Calculated properties

orthorhombic Zr2Si3 [Fdd2, #43]
functional: vdW-DF-cx
computed Eg: 0.00 eV

orthorhombic TaNbMn [Imma, #74]
functional: WC
computed Eg: 0.00 eV

monoclinic AgBSeS [Cc, #9]
functional: PBEsol0
computed Eg: 3.17 eV

Sn3Ge2C [I-4m2], +2% uniaxial strain along [001]
functional: HSE12s
computed Eg: 0.00 eV

tetragonal HfZn2Si [P4/mmm, #123]
functional: AM05
computed Eg: 0.00 eV

tetragonal Cu2AlBSe4 [I-4, #82], +1.5% [001] uniaxial strain
functional: GW (G0W0 from r2SCAN)
computed Eg: 2.24 eV

trigonal HfMo2O8 [P-3m1, #164], -2.4% isotropic strain within the (0001) plane
functional: HSE06+D3
computed Eg: 4.83 eV

orthorhombic ordered Rb0.5K0.5Sr0.75Ca0.25As [Fmm2, #42]
functional: DD-r2SCANH
computed Eg: 2.13 eV

trigonal Zr2N2S [P-3m1, #164]
functional: LDA
computed Eg: 0.51 eV
observed: Zr2N2S (P63/mmc): optical gap = 2.9 eV (film, nanostructure, 99 nm, ellipsometry)

vacancy-ordered double perovskite Rb2SnBr6 [Fm-3m, #225], biaxially strained by +2.25% in the (001) plane, cell otherwise fixed
functional: GGA-PBEsol
computed Eg: 1.21 eV

Hf2InC [R3m]
functional: r2SCAN-L
computed Eg: 0.00 eV
observed: Hf2InC (211 MAX phase, P63/mmc): band gap = 0 eV (a metal, no gap)

Cr8AlIn [P-1]
functional: r²SCAN
remark: not the ground state; doubtful
computed Eg: 0.00 eV

triclinic AsSe2S3F [P1, #1]
functional: BEEF-vdW
remark: doubtful: it relaxed to a cell whose proportions differ from the given one's by over 8%
computed Eg: 1.22 eV

orthorhombic ordered PtSe0.5S0.5 [Fmmm, #69], -1.5% [100] uniaxial strain
functional: r²SCAN
computed Eg: 0.46 eV

tetragonal LaPtIn3 [I4mm, #107], +1% isotropic strain within the (001) plane
functional: HISS
computed Eg: 0.00 eV

rhombohedral ordered BiSbS1.5Te1.5 [R-3m, #166], [1-100], [0001] shear strain component = +4.5%
functional: optB88-vdW
computed Eg: 0.00 eV